Crystal & Symmetry & Case & Functional & Remark & Result & experiment \\
\hline
AlW₅ & C2/m & - & BEEF-vdW & - & atomic volume 16.0 A^3/atom & - \\
NbSe₄Sn & - & two-dimensional (2D) nanosheet & DFT (LDA) & - & mean density of states in a window of roughly ±0.2 eV centred on E_F 0.501 states/eV per atom & - \\
Zr4Fe2IrRh & P4/mmm & - & PET-OMat-S (machine-learned potential) & - & lowest ω_opt(Γ) (< 0 if imaginary) 102.8 cm⁻¹ & - \\
MgGa2SnN4 & Pmm2 & - & DFT-PBEsol & doubtful: two programs disagree under PBEsol & ΔE_f -0.29 eV/atom & - \\
NaS₂Sc & P6₃/mmc & - & DFT-r2SCAN & - & calculated band gap E_g 2.04 eV & - \\
AlCo₄Pt₄ & I4/mmm & - & SevenNet-0 (machine-learned potential) & - & lowest ω_opt(Γ) (< 0 if imaginary) 59.87 cm⁻¹ & - \\
CrF₆Ga & R-3 & - & DFT-r2SCAN & - & net spin moment 0.37 μ_B/atom & - \\
Ba2ZnAsSb & Cmc21 & - & DFT-r2SCAN & doubtful: the gap is so narrow that the bands may be inverted & effective mass of electrons 0.57 m₀ & - \\
ordered Hf₀.₅Ti₀.₅ZrPtSi₃ & Cm & - & DFT-PBEsol & - & atomic volume 16.0 A^3/atom & - \\
N₄TaZr₄ & I4/m & (001) in-plane biaxial strain of +3% & vdW-DF-cx & - & calculated band gap E_g 0.00 eV & - \\
NiAgPd2In2 & P3m1 & - & TM & - & calculated band gap E_g 0.00 eV & - \\
Al₃Co & P6₃/mmc & +2.25% [0001] uniaxial strain & HSE12s & - & mean density of states in a window of roughly ±0.2 eV centred on E_F 0.148 states/eV per atom; ΔE vs. the undeformed cell 6.168 meV/atom; uniaxial stress σ (positive in tension) 6.344 GPa & - \\
AgGa2PSe2 & I-4m2 & - & DFT-HSE06 & - & atomic volume 23.4 A^3/atom & - \\
Cu₃GeO₄ & I-42m & - & TM & - & mean density of states in a window of roughly ±0.2 eV centred on E_F 0.601 states/eV per atom; spin polarisation in the vicinity of the Fermi level -86.85 %; largest local spin magnetic moment μ_spin 0.306 μB & - \\
tellurium dioxide (TeO₂) & C2/c & - & r²SCAN+rVV10 & - & atomic volume 15.2 A^3/atom & TeO2 (P41212): volume = 14.70 Å³/atom (diffraction) \\
LiO₃Ru & P2₁/c & - & DFT-r2SCAN & doubtful: it includes the strain energy of another functional's geometry & ΔE_f -1.38 eV/atom & - \\